Q: What does GW (G0W0@r2SCAN) give for wurtzite zinc telluride (under +2.25% shear between [0001] and [1-100])?
A: The theoretical smallest valence-to-conduction band gap at the same k-point is 2.501 eV.
Measurements on ZnTe (P63mc) find a band gap of 2.3 eV (nanostructure, micro-photoluminescence of single nanowires at room temperature).

Q: What does r2SCAN give for Hf2TaAu (space group #123)?
A: The lowest q = 0 optical phonon frequency ν_opt (minus sign if imaginary) is 84.51 cm-1.

Q: What does CAM-B3LYP give for CsHF (space group #12)?
A: The theoretical smallest valence-to-conduction band gap at the same k-point is 10.47 eV.

Q: What does r2SCAN+rVV10 give for ZrAl2Ge (space group I4/mmm)?
A: The D(E) averaged from about 0.2 eV below to about 0.2 eV above EF is 0.377 states/eV per atom and the mean Fermi speed is 5.393 10⁵ m/s.

Task: estimate the HISS result for MnCr2Se4 (space group P-1) (-3% biaxial strain in the (001) plane) (remark: doubtful).
Answer: max. atomic spin moment ms 4.594 Bohr magnetons, E_strained − E_unstrained 17.74 meV per atom and mean in-plane stress (negative in compression) -4.713 GPa

Task: estimate the PBEsol result for In5GaP6 (space group #157).
Answer: atomic volume 24.4 Å³/atom

Task: estimate the r2SCAN result for LaZnSi (space group #119).
Answer: atomic volume 22.4 Å³/atom

Task: estimate the PBEsol result for Ag2CdI4 (silver tetraiodocadmate) (space group #111).
Answer: lowest q = 0 optical phonon frequency ν_opt (minus sign if imaginary) 29.01 cm-1, relative permittivity εr (electronic contribution, averaged over directions) 5.083, static refractive index n(0) averaged over directions 2.255 and refractive index difference ne − no 0.004

Q: What does HSE06 give for ordered Hf0.5Zr1.5Ag (space group #99)?
A: The theoretical band gap is 0.00 eV.

Task: estimate the r2SCAN result for Rb2In4IClBr4 (space group Cmmm).
Answer: relative permittivity εr (electronic contribution, averaged over directions) 4.282 and static refractive index n(0) averaged over directions 2.069

Task: estimate the r2SCAN result for PtNiSi (space group P42/mmc).
Answer: lowest q = 0 optical phonon frequency ν_opt (minus sign if imaginary) 110.0 cm-1, phonon-induced electrical resistivity parallel to the basal plane at 300 K 8.567 μΩ cm, phonon resistivity ρph parallel to c at T = 300 K 5.936 μΩ cm, electron-phonon mass enhancement parameter λ 0.282 and electronic mean free path ℓ at 300 K 19.25 nm
As measured, PtNiSi (P-62m) has a resistivity of 273 μΩ cm (polycrystal, 300 K, four-probe).

Task: estimate the PBEsol result for Zr3Si5 (space group #189) (remark: without LO-TO splitting).
Answer: highest optical phonon frequency at Γ 428 cm-1

Q: What does LDA give for Td-tungsten(IV) selenide (space group #31)?
A: The total energy per atom referenced to the 2H (trigonal prismatic) polymorph is 105.2 meV per atom.

Task: estimate the PBEsol+D3(BJ) result for GaAl4As3N2 (space group #160).
Answer: D(E) averaged from about 0.2 eV below to about 0.2 eV above EF 0.095 states/eV per atom

Q: What does r2SCAN give for MgSe (magnesium selenide) (space group #59)?
A: The lattice parameter a is 4.226 Å, the unit cell dimension b is 13.01 Å, the c-axis lattice parameter is 6.146 Å, the theoretical density is 3.044 g/cm3 and the average nearest-neighbor distance ⟨dNN⟩ is 2.562 Å.
Measurements on MgSe (rock salt, Fm-3m) find a density of 4.21 g/cm³.

Q: What does r2SCAN+rVV10 give for MgZn5S2Te4 (space group #8)?
A: The enthalpy of mixing ΔH_mix from the Imm2 end members Zn3STe2 and Mg3STe2 is -7.516 meV per atom.

Q: What does r2SCAN give for PbSi7C2Ge6 (space group #44) (uniaxial strain ∥ [001]: -0.8%)?
A: The lattice parameter a is 7.391 Å, the unit cell dimension b is 7.604 Å, the c-axis lattice parameter is 10.74 Å, the theoretical density is 4.749 g/cm3, the average nearest-neighbor distance ⟨dNN⟩ is 2.195 Å and the d_min(Si–first shell) is 1.975 Å.

Q: What does mBEEF give for HfTiNbZn (space group P4mm)?
A: The atomic volume is 17.4 Å³/atom.

Task: estimate the LDA result for ZrPt2S2Te4 (space group P3m1).
Answer: atomic volume 22.4 Å³/atom

Q: What does LDA give for TaNi5 (space group #216)?
A: The lowest q = 0 optical phonon frequency ν_opt (minus sign if imaginary) is 102.5 cm-1.

Task: estimate the rVV10 result for ordered WS1.5Te0.5 (space group #1) (remark: doubtful: it relaxed to a cell whose proportions differ from the given one's by over 8%).
Answer: atomic volume 20.7 Å³/atom

Task: estimate the LDA result for AgHg2AlTe4 (space group #121) (pressurized to 1.5 GPa).
Answer: atomic volume 30.2 Å³/atom

Q: What does MACE-MPA-0 (machine-learned potential) give for Ga2B2P3Sb (space group R3m) (remark: without LO-TO splitting)?
A: The highest optical phonon frequency at Γ is 627 cm-1.

Q: What does PBEsol give for MgGeN2 (magnesium germanium nitride) (space group #122) (pressurized to 6 GPa)?
A: The atomic volume is 11.3 Å³/atom.

Q: What does r2SCAN give for CaCuPtSi2 (space group #119) ((001) in-plane biaxial strain of +2.4%, no out-of-plane cell relaxation)?
A: The average nearest-neighbor distance ⟨dNN⟩ is 2.600 Å, the d_min(Si–first shell) is 2.440 Å and the distance from silicon to the furthest atom in its first coordination sphere is 2.450 Å.

Q: What does rVV10 give for BiSbSe3 (space group #31)?
A: The formation energy from the elements is -0.30 eV/atom.

Task: estimate the r2SCAN result for LaPdZnGe2 (space group #119) ((110) in-plane biaxial strain of +2%, no out-of-plane cell relaxation).
Answer: lowest q = 0 optical phonon frequency ν_opt (minus sign if imaginary) 21.99 cm-1

Q: What does PET-OMAD-S (machine-learned potential) give for Nb2PtAl3 (space group #65) (+1% equibiaxial strain in (001))?
A: The lowest q = 0 optical phonon frequency ν_opt (minus sign if imaginary) is 89.90 cm-1.

Task: estimate the PET-MAD-S 1.6 (machine-learned potential) result for KAgPo (space group #129).
Answer: compression modulus 24 GPa

Q: What does BEEF-vdW give for BeTlAlSe4 (space group #82)?
A: The C13 is 29.25 GPa, the C33 is 55.45 GPa, the C44 is 30.35 GPa, the νH is 0.253, the vL (polycrystal) is 3.569 km s⁻¹ and the transverse elastic wave velocity in the polycrystal is 2.052 km s⁻¹.

Task: estimate the AM05 result for CdTa2O6 (cadmium metatantalate) (space group #44).
Answer: atomic volume 12.9 Å³/atom

Q: What does r2SCAN give for LaY4Au (space group #123)?
A: The D(E) averaged from about 0.2 eV below to about 0.2 eV above EF is 1.545 states/eV per atom, the intraband plasma frequency ωp (isotropic average) is 3.469 eV, the ωp (basal plane) is 3.584 eV, the Drude plasma energy ħω_p along the c axis is 3.228 eV, the (ρλ)_avg over directions is 13.89 10⁻¹⁶ Ω m² and the basal-plane resistivity scaling figure of merit (ρ0λ) is 13.62 10⁻¹⁶ Ω m².